DFT results

When CaNiCuSi2 [I-4m2] is calculated with PET-OMat-S (machine-learned potential) (remark: without LO-TO splitting), the highest-frequency Γ mode without LO–TO splitting is 366 cm⁻¹.
When KNa2P [Fm-3m, no. 225] is calculated with PET-OMat-S+D3(BJ) (machine-learned potential) (remark: without LO-TO splitting), the highest-frequency Γ mode without LO–TO splitting is 179 cm⁻¹.
When CsMnAs [P4/nmm] is calculated with rVV10 (remark: not the ground state; without LO-TO splitting), the highest-frequency Γ mode without LO–TO splitting is 266 cm⁻¹.
When Hg4PbSe2Te3 [R3m, no. 160] is calculated with GAM (remark: without LO-TO splitting), the highest-frequency Γ mode without LO–TO splitting is 130 cm⁻¹.
When CeCl6CsK2 [R3, no. 146] is calculated with r²SCAN (remark: without LO-TO splitting), the highest-frequency Γ mode without LO–TO splitting is 243 cm⁻¹.
We ran HSEsol on zinc-blende indium monophosphide (remark: without LO-TO splitting) and found that its highest-frequency Γ mode without LO–TO splitting is 309 cm⁻¹. Experimentally, it has a highest zone-centre phonon of 305 cm⁻¹ (zinc blende, single crystal, 300 K, Raman scattering).
We ran SevenNet-0 (machine-learned potential) on MgZn3Se2Te2 [P3m1] (-3.6% biaxial strain in the (0001) plane) (remark: without LO-TO splitting) and found that its highest-frequency Γ mode without LO–TO splitting is 294 cm⁻¹.
When Cu3Ta [Fm-3m, no. 225] is calculated with r²SCAN (remark: without LO-TO splitting), the highest-frequency Γ mode without LO–TO splitting is 222 cm⁻¹.
We ran PBEsol on CuGeNb [I4/mmm, no. 139] (remark: without LO-TO splitting) and found that its highest-frequency Γ mode without LO–TO splitting is 278 cm⁻¹.
We ran r²SCAN on AlIn2N5Sc2 [R3m, no. 160] (remark: without LO-TO splitting) and found that its highest-frequency Γ mode without LO–TO splitting is 679 cm⁻¹.
When PtRu [P4/mmm, no. 123] (sheared by +2.25% between the [100] and [001] axes) is calculated with PBEsol (remark: without LO-TO splitting), the highest-frequency Γ mode without LO–TO splitting is 216 cm⁻¹.
We ran HSE06 on Bi2O8Sb4Te [P-1, no. 2] (remark: without LO-TO splitting) and found that its highest-frequency Γ mode without LO–TO splitting is 729 cm⁻¹.
When sodium tellurate(IV) [P321, no. 150] is calculated with PBEsol (remark: without LO-TO splitting), the highest-frequency Γ mode without LO–TO splitting is 742 cm⁻¹.
When BaBr6Ge2 [C2/m, no. 12] (at the lattice parameters of PbGe2Br6) is calculated with rVV10 (remark: without LO-TO splitting), the highest-frequency Γ mode without LO–TO splitting is 173 cm⁻¹.
We ran r²SCAN on Au2CsK3Sb2 [Pm, no. 6] (at the lattice parameters of CsK3Au2As2) (remark: without LO-TO splitting) and found that its highest-frequency Γ mode without LO–TO splitting is 195 cm⁻¹.
We ran PET-OMAD-S (machine-learned potential) on AlAs4NSb4 [I-4, no. 82] (+0.5% uniaxial strain parallel to [110]) (remark: doubtful: the cells may differ in a second way, such as a distortion that only some of them made, so their differences needn't come from the stated change; without LO-TO splitting) and found that its highest-frequency Γ mode without LO–TO splitting is 377 cm⁻¹.
We ran LDA on MgHfNiZn [F-43m] (on the lattice of MgHfPtZn) (remark: without LO-TO splitting) and found that its highest-frequency Γ mode without LO–TO splitting is 257 cm⁻¹.
We ran AM05 on indium mononitride [F-43m, no. 216] (under an applied pressure of 7.5 GPa) (remark: without LO-TO splitting) and found that its highest-frequency Γ mode without LO–TO splitting is 485 cm⁻¹. Experiment gives InN (F-43m) a highest zone-centre phonon of 457 cm⁻¹ (film, Raman scattering).
When F8MgNbO2V [Cm, no. 8] is calculated with HSE06+D3(BJ) (remark: without LO-TO splitting), the highest-frequency Γ mode without LO–TO splitting is 1177 cm⁻¹.
We ran r²SCAN on BiPSc2 [P63/mmc, no. 194] (+1.5% (11-20) biaxial strain) (remark: without LO-TO splitting) and found that its highest-frequency Γ mode without LO–TO splitting is 303 cm⁻¹.
When Sc2CF2 [P-3m1] is calculated with LDA (remark: without LO-TO splitting), the highest-frequency Γ mode without LO–TO splitting is 663 cm⁻¹.
We ran HSE06 on NbTiZn2 [P4/mmm, no. 123] (+2% uniaxial strain parallel to [100]) (remark: without LO-TO splitting) and found that its highest-frequency Γ mode without LO–TO splitting is 288 cm⁻¹.
When HfNbRh6 [P4/mmm, no. 123] is calculated with PBEsol (remark: without LO-TO splitting), the highest-frequency Γ mode without LO–TO splitting is 232 cm⁻¹.
We ran r²SCAN on Pb6CdSTe6 [R3m] (+1.5% biaxial strain in the (0001) plane) (remark: without LO-TO splitting) and found that its highest-frequency Γ mode without LO–TO splitting is 184 cm⁻¹.